Calculated properties

| Formula | Space group | Case | experiment | Functional | Remark | Theoretical electronic band gap [eV] |
|---|---|---|---|---|---|---|
| Y2O2Te | I4/mmm | at 10 GPa | - | DFT-HSE06 | - | 1.79 |
| PdSi2V2 | No. 71 | on the lattice of Ti2PdSi2 | - | HSE03 | - | 0.00 |
| InGaBP3 | Imm2 | on the lattice of InGaBAs3 | - | HSEsol | - | 1.09 |
| As2O8SrZr | No. 12 | at 12 GPa | - | DFT-r2SCAN | - | 4.34 |
| CsCl-type FeSi | - | - | FeSi (P213): band gap = 0.04 eV (approximate value, correlation-induced gap) | HSE12 | - | 0.00 |
| Cu5Y | No. 216 | - | - | DFT-HSE06 | - | 0.00 |
| ordered AlP0.5Sb0.5 | No. 160 | at 4 GPa | - | DFT-r2SCAN | - | 0.46 |
| GaO4Ta | No. 65 | +3% uniaxial strain along [010] | unstrained GaO4Ta (P2/c): band gap = 4.61 eV (powder, diffuse reflectance) | DFT-HSE06 | - | 3.71 |
| SO2 | P1 | at 0.5 GPa | - | N12-SX | - | 4.37 |
| CaIrO3-type GeMgO3 | - | - | GeMgO3 (Pbca): optical gap = 5.68 eV (polycrystal, 295 K, diffuse reflectance) | DFT-r2SCAN | - | 3.61 |
| SSeTe2Zr2 | No. 156 | - | - | r2SCAN+D3(BJ) | - | 0.00 |
| Te2O3F2 | P-1 | -1% biaxial strain in the (001) plane | - | RS-DDH | - | 5.38 |
| AgIn2Sc | No. 225 | - | - | DFT-HSE06 | - | 0.00 |
| BaSrTe2 | P4/mmm | +2% uniaxial strain along [001], other dimensions held | - | M06 | - | 3.04 |
| CaCu2SiS4 | I-42m | - | - | GW (G0W0 from HSE06) | doubtful: the k-mesh, or the interpolation on it, may be too coarse | 3.06 |
| Al2PoS4 | No. 87 | - | - | DFT-HSE06 | - | 2.55 |
| AgIn5 | No. 123 | - | - | WC | - | 0.00 |
| W7Ir | C2/m | - | - | HISS | - | 0.00 |
| GaLi2Rh | No. 123 | - | - | WC | - | 0.00 |
| AlGaNP | No. 1 | - | - | DFT-PBEsol | - | 0.00 |
| MgS | No. 186 | at 10 GPa | - | MS-PBEl | - | 4.36 |
| Ag2O4SiZn | No. 7 | +3% biaxial strain in the (001) plane, other dimensions held | - | DFT-HSE06 | - | 2.22 |
| LiS2Y | No. 166 | - | - | LMBJ | - | 2.65 |
| Cd5MgS2Te4 | No. 156 | - | - | r2SCAN+D3(BJ)-ATM | - | 0.69 |
| Al10TiW | No. 149 | - | - | PBEsol+DMFT | - | 0.00 |
| BeLiP | No. 194 | - | - | DFT-HSE06 | - | 2.19 |
| spinel In2MgSe4 | - | - | - | GW (G0W0 from r2SCAN) | - | 1.96 |
| Ba2AgCuTe2F2 | P-4m2 | - | - | DFT (LDA) | - | 1.21 |
| Au2CsKSe2 | No. 38 | - | - | evGW0@r2SCAN | - | 3.25 |
| Ga3AlN2P2 | Cm | +1.5% uniaxial strain along [010], other dimensions held | - | DFT-HSE06 | - | 0.91 |
| Al4As4GaN | No. 82 | - | - | WC | - | 1.22 |
| GaNbF6 | Fm-3m | - | - | RS-DDH | - | 7.00 |